DFT results

Hg6Mg2S5Se3 (P3m1) (ε_biax = -2.4% in the (11-20) plane) was studied in HSE06, where its calculated band gap equals 0.3 eV.
VScMg2O6 (R3) was studied in TM, where its calculated band gap equals 2.4 eV.
Zn3Hg4Te7 (R3m) (R3m ordering, 43% unlike pairs) was studied in HSE06, where its calculated band gap equals 0.6 eV.
Ba4SrSe4S (Immm) (using the SrPb4Se4S cell parameters) was studied in HSE06, where its calculated band gap equals 2.5 eV.
Within mBEEF, Cu8SnGe (P422) (+1% uniaxial strain along [110]) is found to have a calculated band gap of 0.0 eV.
TiRb2BrCl5 (I4mm) (uniaxial strain ε = +0.75% along [110]) was studied in PBEsol, where its calculated band gap equals 1.8 eV.
Sc5Ge3 (P63/mcm) (uniaxial strain ε = +1.6% along [1-100]) was studied in HISS, where its calculated band gap equals 0.0 eV.
MgB2GeO6 (R-3) (+3% shear deformation between [1-100] and [0001]) was studied in HSE06, where its calculated band gap equals 6.6 eV.
Within HSE06, PdNi3 (I4/mmm) (spin polarisation off) is found to have a calculated band gap of 0.0 eV.
LaFe4Al8 (I4/mmm) (-2.25% biaxial strain in the (001) plane, other dimensions held) was studied in PBEsol+DMFT, where its calculated band gap equals 0.0 eV.
Measurements on unstrained InAgSe2 (I-42d) find a band gap of 1.2 eV (polycrystal, 295 K, optical transmittance). Within HSE06, chalcopyrite InAgSe2 (uniaxial strain ε = +0.8% along [001]) is found to have a calculated band gap of 1.0 eV.
Within HSE06, WAg5Zn4 (P4/mmm) is found to have a calculated band gap of 0.0 eV.